At the PET-OMat-S (machine-learned potential) level, cubic CsO₄Cl shows a volume of 22.1 Å³/atom. Experiment gives it a volume of 21.01 Å³/atom (diffraction). According to r2SCAN meta-GGA, SnS₂ (space group I4̄2d) has a lattice constant a of 5.901 Å, a lattice constant c of 9.932 Å, a density of 3.512 g/cm³, a mean distance to the nearest neighbour of 2.410 Å and a shortest distance between two atoms of 2.410 Å. In the lab, SnS2 (P-3m1) shows a density of 4.5 g/cm³ (288 to 298 K). At the AM05 level, the (110) surface plane of CsKSe (space group F4̄3m) (t_film = 8.5 Å) shows a calculated band gap of 1.69 eV. According to DFT (PBEsol), a neutral Si-on-C antisite (next to 3 Nb and 1 Si) in NbSiC2 (space group R3m) (28-atom cell) has a density of states within about 0.4 eV of the Fermi level of 0.376 states/eV per atom. According to DFT (PBEsol), LaAlO₃ (space group C2/m) has a volume of 14.0 Å³/atom. As measured, LaAlO3 (Pm-3m) has a volume of 11.08 Å³/atom (diffraction). According to PBE0@PBE, the (100) surface of K2S3 (space group Cmc21) (3.6 Å film) has a calculated smallest direct gap of 3.652 eV. According to HSE06@PBE, the (101̄0) surface plane of ordered Hg₀.₅Cd₀.₅S (space group P6₃mc) (t_film = 3.6 Å) has an ionization potential of 6.12 eV. According to DFT (PBE), the (010) surface plane of Mo₂C (space group Pbcn) (t_film = 6.1 Å) has a mean distance to the nearest neighbour of 2.074 Å, a distance between the film's outermost nuclei of 4.636 Å and a shortest distance between two atoms of 2.037 Å. According to r2SCAN meta-GGA, a neutral Ga vacancy (V_Ga) (site 2 of 3) in ordered In₀.₅Ga₀.₅N (space group Cm) (pure-element reservoirs, 36-atom supercell) has a formation energy of 7.26 eV. According to DFT (PBE), P substituting for N in Mn3SnN (space group R-3m) (1 in 6) has a lattice constant a of 5.590 Å, a lattice constant c of 7.320 Å, a mean distance from the doped site to its 6 nearest neighbours of 2.244 Å and a change in volume per atom of 4.830 %. According to optB88-vdW, a sheet of HfSSe (space group C2/m) (3 layers) has a calculated smallest direct gap of 0.884 eV. At the PBEsol+U level, the (001) surface plane of rutile MnF₂ (space group P4₂/mnm) (t_film = 5.0 Å) (remark: not the ground state) shows an electron affinity of 2.29 eV.